{"compound": "Sc₂SnS₄", "space_group": "C2/m, No. 12", "method": "PET-OMat-S (machine-learned potential)", "volume [Å³/atom]": 24}
{"compound": "In₂B₃N₅", "space_group": "I-4m2, No. 119", "system": "pressure: 2 GPa", "method": "r2SCAN meta-GGA", "volume [Å³/atom]": 9}
{"compound": "AlZr₆Sn", "space_group": "P-6m2, No. 187", "method": "PET-OMAD-S (machine-learned potential)", "volume [Å³/atom]": 21}
{"compound": "SrAgSCl", "space_group": "P4/nmm, No. 129", "system": "-2.4% uniaxial strain parallel to [001]", "method": "PET-MAD-S 1.6 (machine-learned potential)", "volume [Å³/atom]": 23}
{"compound": "Cd2ZnS3", "space_group": "P63mc", "method": "PET-MAD-S 1.6 (machine-learned potential)", "volume [Å³/atom]": 23}
{"compound": "FePd₇", "space_group": "Fm-3m, No. 225", "method": "r2SCAN meta-GGA", "volume [Å³/atom]": 15}
{"compound": "BaSi₂", "space_group": "P6/mmm, No. 191", "method": "GGA-PBEsol", "volume [Å³/atom]": 24, "expt.": "volume 26.87 Å³/atom (diffraction)"}
{"compound": "NaLuTe2", "space_group": "R-3m", "method": "PET-OMat-S (machine-learned potential)", "volume [Å³/atom]": 31}
{"compound": "Zn₂HfSnO₆", "space_group": "R3, No. 146", "method": "HSE06 hybrid DFT", "volume [Å³/atom]": 12}
{"compound": "ordered Cs₀.₅Rb₀.₅LaO₂", "space_group": "P-6m2, No. 187", "method": "r2SCAN+D3(BJ)", "volume [Å³/atom]": 20}
{"compound": "chalcopyrite ZnSnN₂", "method": "GGA-PBEsol", "volume [Å³/atom]": 13}
{"compound": "Mn₂Bi", "space_group": "P4/nmm, No. 129", "method": "r2SCAN meta-GGA", "remark": "not the ground state", "volume [Å³/atom]": 20}
{"compound": "Pb₃Sn₂S₃Se₂", "space_group": "R3m, No. 160", "system": "pressure: 1 GPa", "method": "revPBE0+SOC", "volume [Å³/atom]": 27}
{"compound": "Sc₃YO₆", "space_group": "P3m1, No. 156", "method": "r2SCAN meta-GGA", "volume [Å³/atom]": 12}
{"compound": "CaLaIr₂Sn₂", "space_group": "P4mm, No. 99", "method": "PET-MAD-S 1.6 (machine-learned potential)", "volume [Å³/atom]": 24}
{"compound": "CaGa₂O₄", "space_group": "Cmcm, No. 63", "method": "MACE-MPA-0 (machine-learned potential)", "volume [Å³/atom]": 11, "expt.": "CaGa2O4 (P21/c): volume 13.29 Å³/atom (diffraction)"}
{"compound": "HfSeH₂", "space_group": "R3m, No. 160", "system": "under biaxial strain of -2.25% in the (0001) plane", "method": "BLYP", "volume [Å³/atom]": 12}
{"compound": "Cd₃SnSe₄", "space_group": "I-42m, No. 121", "system": "+1% uniaxial strain parallel to [100]", "method": "MACE-MPA-0 (machine-learned potential)", "volume [Å³/atom]": 33}
{"compound": "Mg₂CdZn₃O₆", "space_group": "P3m1, No. 156", "method": "DFT-LDA", "volume [Å³/atom]": 10}
{"compound": "SrCuTeF", "space_group": "P4/nmm, No. 129", "system": "+2.4% uniaxial strain parallel to [100]", "method": "rev-vdW-DF2", "volume [Å³/atom]": 21}
{"compound": "NbPt₂S₆", "space_group": "C2/m, No. 12", "method": "rVV10", "volume [Å³/atom]": 21}
{"compound": "CdTa₂O₆", "space_group": "C2/m, No. 12", "method": "vdW-DF2", "volume [Å³/atom]": 14}
{"compound": "BaSi₆N₈O", "space_group": "Imm2, No. 44", "system": "under biaxial strain of -3.6% in the (001) plane", "method": "r2SCAN+rVV10+SOC", "volume [Å³/atom]": 11}
{"compound": "AgI", "space_group": "Fm-3m, No. 225", "method": "PET-OMat-S (machine-learned potential)", "volume [Å³/atom]": 29, "expt.": "AgI (P6mm): volume 34.45 Å³/atom (diffraction)"}
{"compound": "elpasolite Cs₂AgSbCl₆", "method": "GGA-PBEsol", "volume [Å³/atom]": 29, "expt.": "volume 30.32 Å³/atom (213 K, diffraction)"}
{"compound": "ZnSe", "system": "+1.5% uniaxial strain parallel to [110]", "method": "r2SCAN+D3(BJ)", "volume [Å³/atom]": 22, "expt.": "unstrained ZnSe (F-43m): volume 22.55 Å³/atom (diffraction)"}
{"compound": "ordered Mg₀.₅Cd₀.₅GeAs₂", "space_group": "I-4, No. 82", "system": "pressure: 1 GPa", "method": "GGA-PBEsol", "volume [Å³/atom]": 24}
{"compound": "Ga₃PAs₂", "space_group": "Cmc2₁, No. 36", "method": "GFN1-xTB (tight binding)", "volume [Å³/atom]": 23}
{"compound": "Sc3Al4Ge2", "space_group": "P-62m", "method": "AM05", "volume [Å³/atom]": 18}
{"compound": "SrAg₆F₈", "space_group": "R-3, No. 148", "method": "GGA-PBEsol", "volume [Å³/atom]": 15}
{"compound": "RbKCaSnO₄", "space_group": "P2/m, No. 10", "method": "r2SCAN+rVV10+SOC", "volume [Å³/atom]": 15}
{"compound": "BaAsF", "space_group": "Cmcm", "method": "rev-vdW-DF2", "volume [Å³/atom]": 24}